Computed values

SCAN predicts that orthorhombic Ga2Al2N3P (Cmm2) ((001) biaxial strain, ε = +0.5%) has a theoretical lowest direct bandgap of 0.475 eV. r2SCAN0+SOC predicts that rhombohedral Pb4CdSTe4 (R-3m) has a theoretical lowest direct bandgap of 0.983 eV. HSE predicts that tetragonal HgInAlTe4 (I-4) has a theoretical lowest direct bandgap of 1.507 eV and a hole effective mass mh* harmonically averaged over directions of 0.254 m_e. HSE gives rhombohedral Al5P2Sb3 (R3m) (at the lattice parameters of Ga5P2Sb3) a theoretical lowest direct bandgap of 1.059 eV. HSE predicts that cubic boron monoarsenide (at 3 GPa) has a theoretical lowest direct bandgap of 4.154 eV. Experiment gives BAs (F-43m) at ambient pressure a smallest direct gap of 4.12 eV (298 K, ellipsometry). LC-ωPBE predicts that rhombohedral barium carbodiimide (R-3m) ((0001) biaxial strain, ε = +0.5%) has a theoretical lowest direct bandgap of 10.33 eV. r²SCAN gives monoclinic NaLi2V3O6 (Cm) (at the lattice parameters of NaLi2Nb3O6) a theoretical lowest direct bandgap of 0.298 eV. HSE predicts that orthorhombic Al4NAs3 (Amm2) ((001) biaxial strain, ε = +1.5%) (remark: doubtful) has a theoretical lowest direct bandgap of 0.238 eV. HISS predicts that orthorhombic Li2PdF3Cl (Amm2) has a theoretical lowest direct bandgap of 3.400 eV. SCAN0 predicts that half-Heusler LiMgP (F-43m) has a theoretical lowest direct bandgap of 4.375 eV. ωB97X predicts that tetragonal lithia (P42/mnm) has a theoretical lowest direct bandgap of 10.00 eV. GGA-PBEsol gives rhombohedral Ag3AuSe2 (R32) (at the lattice parameters of Ag3AuS2) a theoretical lowest direct bandgap of 1.161 eV. Experiment gives unstrained Ag3AuSe2 (I4132) a band gap of 0.9 eV (powder, diffuse reflectance). r2SCANh predicts that zinc metasilicate ilmenite (uniaxial [1-100] strain of -2.25%, laterally clamped) has a theoretical lowest direct bandgap of 6.090 eV. QSGW gives cubic aluminium nitride (Fm-3m) a theoretical lowest direct bandgap of 8.569 eV. Experiment gives AlN (F-43m) a smallest direct gap of 5.93 eV (film, spectroscopic ellipsometry). HSE06+D3(BJ) gives rhombohedral Ca2AsPS6 (R3) a theoretical lowest direct bandgap of 3.420 eV. HSE gives Sr2BaPbS4 (P2/m) a theoretical lowest direct bandgap of 3.242 eV.